{"compound": "La4N2O3", "space_group": "C2/m", "system": "+2.4% biaxial strain in the (001) plane", "method": "SevenNet-l3i5 (machine-learned potential)", "ΔE vs. the undeformed cell [meV atom⁻¹]": 8.726, "mean in-plane stress σ_∥ (positive = tensile) [GPa]": 2.828}
{"compound": "body-centered cubic vanadium", "method": "DFT (PBEsol)", "volume per atom [Å3/atom]": 13, "observed": "volume = 13.88 Å³/atom (diffraction)"}